Simulation summary

compound & space group & case & functional & remark & result & measured \\
\hline
trigonal SnSi$_5$C$_6$ & No. 156 & neutral C$_{Si}$ (site 4 of 5), 48-atom host supercell, chemical potentials taken from the elemental phases & PBEsol & - & energy of formation 4.26 eV & - \\
rhombohedral ordered Sn$_{0.5}$Ge$_{0.125}$Si$_{0.375}$ & No. 160 & Al$_{Si}$ (next to 3 Ge and 1 Si), doped at 1 in 12, biaxially strained by +1% in the (0001) plane & PBEsol & - & density of states N(E) averaged over approximately E$_F$ ± 0.4 eV 0.172 states/eV per atom & - \\
ferroelectric orthorhombic HfO$_2$(100) slab & - & 5.3 Å thick layer & PW91 & doubtful: the cells may differ in a second way, such as a distortion that only some of them made, so their differences needn't come from the stated change & calculated band-gap energy 4.05 eV & bulk HfO2 (P21/c): band gap = 5.9 eV \\
Sr2MgWO6 & I4/m & (100) surface, 11.0 Å film & PBEsol & - & conduction band minimum below the vacuum level 3.61 eV & - \\
2H-WSSe & - & nanosheet, 1-layer & AM05 & - & calculated band-gap energy 1.79 eV & WSSe (P3m1): optical gap = 1.89 eV (film, 1 layer, 4 K, reflectance contrast and photoluminescence) \\
tetragonal Li$_2$Mg$_3$As$_2$S & No. 123 & - & PBE & - & lattice parameter along the a axis 3.862 Å; c-axis lattice parameter 9.749 Å & - \\
hexagonal HfMoN$_2$(11$\bar{2}$0) slab & No. 187 & 9.0 Å thick layer & PET-OMat-S (machine-learned potential) & - & surface energy σ 1.02 J m-2 & - \\
NbMn & - & (010)-oriented film, ≈11-Å-thick layer, film plane {110} in the underlying cubic frame & PBE & - & electron work function 4.40 eV & - \\
WC-type ZrS(11$\bar{2}$0) slab & - & 8.6 Å thick layer & PW91 & - & electron work function 3.11 eV & - \\
lautite (CuAsS) & No. 62 & Li$_{Cu}$, 1 of 8 replaced & PBEsol & doubtful: it includes the strain energy of another functional's geometry & substitutional energy -1.55 eV & - \\
monoclinic NbWSe$_4$ & No. 12 & nanosheet, 2 monolayers & r²SCAN+D3(BJ) & - & density of states N(E) averaged over approximately E$_F$ ± 0.2 eV 0.470 states/eV per atom & - \\
rhombohedral ScAlO$_3$(11$\bar{2}$0) slab & No. 160 & 9.6 Å thick layer & PBEsol & - & conduction band minimum below the vacuum level 2.37 eV & - \\
orthorhombic LaYNi$_2$C$_4$ & No. 25 & - & r2SCAN & - & density of states N(E) averaged over approximately E$_F$ ± 0.4 eV 0.342 states/eV per atom & - \\
rhombohedral ZnCl$_2$ & No. 166 & nanosheet, 2 monolayers & rev-vdW-DF2 & - & calculated E$_g$ (direct) 4.258 eV & - \\
tetragonal Sc$_3$In$_2$AlN$_6$ & No. 99 & neutral V$_{In}$ (site 2 of 2), 48-atom host supercell, chemical potentials taken from the elemental phases & LAK & doubtful: it includes the strain energy of another functional's geometry & energy of formation 4.60 eV & - \\
zircon-type HfSiO$_4$(110) slab & - & 4.7 Å thick layer & PBEsol & - & surface energy σ 1.38 J m-2 & - \\